[HSE06+D3] alpha-germanium selenide: calculated smallest valence-to-conduction band separation at the same k-point = 1.41 eV, theoretical density = 5.42 g/cm3, signed distance to the hull of all other phases (positive above) = -42 meV atom⁻¹ [experimental value: smallest direct gap = 1.15 eV (single crystal, room-temperature absorption), density = 5.6 g/cm³]
[DFT-HSE06] Al₆Ge₅ (space group #167): calculated smallest valence-to-conduction band separation at the same k-point = 1.12 eV
[DFT-r2SCAN] Sn₂TeS (space group #11): calculated smallest valence-to-conduction band separation at the same k-point = 0.63 eV
[DFT-HSE06] Ga₄Se₃S (space group #186): calculated smallest valence-to-conduction band separation at the same k-point = 1.99 eV